Calculated properties

| formula | symmetry | case | theory | remark | result | experiment |
|---|---|---|---|---|---|---|
| Ti2AgSi2 | No. 127 | - | r²SCAN | - | E_form -0.5 eV atom⁻¹ | - |
| LaAuBi2 | P4/nmm | - | rev-vdW-DF2 | - | magnetization M 0.0 μB per atom | - |
| Mg2Zn3SeS4 | No. 119 | - | r²SCAN | - | mean atomic volume 21 Å3/atom | - |
| PrCoSbH | No. 129 | (100) slab | r²SCAN | - | workfunction 3.5 eV | - |
| Cd15NiSi16N32 | No. 1 | - | r²SCAN | the magnetic order is undecided | magnetization M 0.0 μB per atom | - |
| Sn4Te3S | No. 13 | (10-1) slab | the study of adsorption in HSE06 (starting from r2SCAN+rVV10's structures) | - | O adsorption energy (HSE06) 1.53 eV; S adsorption energy (HSE06) 0.51 eV; oxygen adsorption energy minus sulfur adsorption energy with the HSE06 hybrid functional 1.02 eV | - |
| TmAgMo2O8 | No. 126 | (101) slab | r²SCAN | 4f levels left out | depth of the conduction band minimum below the vacuum level in semilocal DFT 5.01 eV; IE (semilocal DFT) 8.17 eV | - |
| Mg16FeCo15Ge16 | No. 121 | - | r²SCAN | - | mean atomic volume 15 Å3/atom | - |
| Na2BaMnV2O8 | P-3 | (0001) surface | r2SCAN+U | - | surface energy σ 0.7 J/m2 | - |
| OsSi | Pm-3m | (110) surface | r²SCAN | - | workfunction 5.1 eV | - |
| ScIn(PO4)2 | I-4m2 | - | HSE | - | magnetization M 0.0 μB per atom | - |
| CdTe | No. 181 | - | r2SCAN+rVV10 | - | compression modulus 48 GPa | CdTe (F-43m): bulk modulus 42.4 GPa |
| Cd2TeSe | No. 115 | cadmium-site copper (CuCd) | r2SCAN+rVV10, against HSE06's band edges | - | acceptor ionization energy ΔEA from the valence band edge 0.74 eV; deepest defect level measured from the nearest band edge 0.62 eV; defect-related photoluminescence (PL) peak energy 0.47 eV; classical energy barrier to non-radiative capture at the defect 0.38 eV | - |
| Zn2SnSiN4 | No. 7 | - | r²SCAN | - | mean atomic volume 12 Å3/atom | - |
| Rb2Zn5As4 | No. 63 | - | r2SCAN+rVV10 | - | modulus of rigidity (G) 34 GPa; Young's modulus (Y) 83 GPa | - |
| Si2H2S3 | No. 114 | (210) slab | r2SCAN+rVV10 | - | surface energy σ 0.2 J/m2 | - |